First-principles data

* LaZnPO (P4/nmm): DFT-HSE06 calculated band-gap energy 1.33 eV [measured: band gap = 1.5 eV (approximate)]
* SrNi2As2 (I4/mmm), +3% biaxial strain in the (100) plane, other dimensions held: HSE12s calculated band-gap energy 0.00 eV [measured: unstrained SrNi2As2 (I4/mmm): band gap = 0 eV (a metal, no gap)]
* RbBaAs (P4/nmm), at the lattice parameters of RbBaSb: DFT-HSE06 calculated band-gap energy 0.97 eV
* Ag2AsOF5 (Imm2): DFT-r2SCAN (remark: doubtful: two programs disagree under PBEsol) calculated band-gap energy 1.92 eV